PBE0@PBE gives a freestanding sheet of monoclinic Mo1 S3 Te1 W1 in #6 (1-layer) a theoretical smallest direct gap of 2.771 eV. DFT (LDA) gives a freestanding sheet of monoclinic Ge1 Se1 Sn1 Te1 in #6 (3 monolayers) a theoretical smallest direct gap of 0.503 eV. DFT (PBE) predicts that a (11-20)-oriented surface of wurtzite InN in #186 (slab thickness = 7.1 Å) has a theoretical smallest direct gap of 0.629 eV. In the lab, bulk InN (P63mc) shows a band gap of 0.7 eV (300 K, direct). HSE06@PBE gives monoclinic Bi2 S1 Sb2 Se4 Te1 in #6 a theoretical smallest direct gap of 0.524 eV. hybrid DFT (HSE06) gives the (11-20) surface of CdHgSTe in P3m1 (4.4 Å film) a theoretical smallest direct gap of 2.672 eV. DFT (LDA) predicts that the (11-20) surface of SiSn in P3m1 (6.4 Å film, hydrogen-capped) has a theoretical smallest direct gap of 1.378 eV. HSE06@PBE predicts that a (001)-oriented surface of rock-salt LiBr (slab thickness = 13.5 Å) has a theoretical smallest direct gap of 6.099 eV. Experimentally, bulk LiBr (NaCl structure, Fm-3m) has a band gap of 7.6 eV. hybrid DFT (HSE06) predicts that a (11-20)-oriented surface of rhombohedral Pb1 S1 Sn1 Te1 in #160 (slab thickness = 6.6 Å) has a theoretical smallest direct gap of 1.079 eV. hybrid DFT (HSE06) predicts that a freestanding sheet of 2H-SnS2 in #164 (1-layer) has a theoretical smallest direct gap of 2.698 eV. Measurements on bulk SnS2 (P-3m1) find a smallest direct gap of 2.88 eV (optical measurement). HSE06@PBE predicts that orthorhombic SnF2 has a theoretical smallest direct gap of 4.812 eV. PBE0@PBE predicts that a (100)-oriented surface of monoclinic Mg5 O6 Zn1 in #12 (slab thickness = 19.0 Å) has a theoretical smallest direct gap of 5.842 eV. hybrid DFT (HSE06) predicts that orthorhombic Ge1 O4 Sn1 in #65 has a theoretical smallest direct gap of 2.795 eV. DFT (LDA) predicts that a (110)-oriented surface of tetragonal Hf1 O4 Ti1 in #141 (slab thickness = 9.5 Å) has a theoretical smallest direct gap of 3.099 eV. DFT (r2SCAN) gives a (010)-oriented surface of orthorhombic S3 Se1 Te1 Zn5 in #44 (slab thickness = 7.9 Å) a theoretical smallest direct gap of 1.954 eV. hybrid DFT (HSE06) gives a (11-20)-oriented surface of rhombohedral Ge1 Si1 Sn2 in #160 (H-terminated 4.3 Å slab) a theoretical smallest direct gap of 2.617 eV. HSE06@PBE gives a freestanding sheet of 2H-WTe2 (4 monolayers) a theoretical smallest direct gap of 1.565 eV.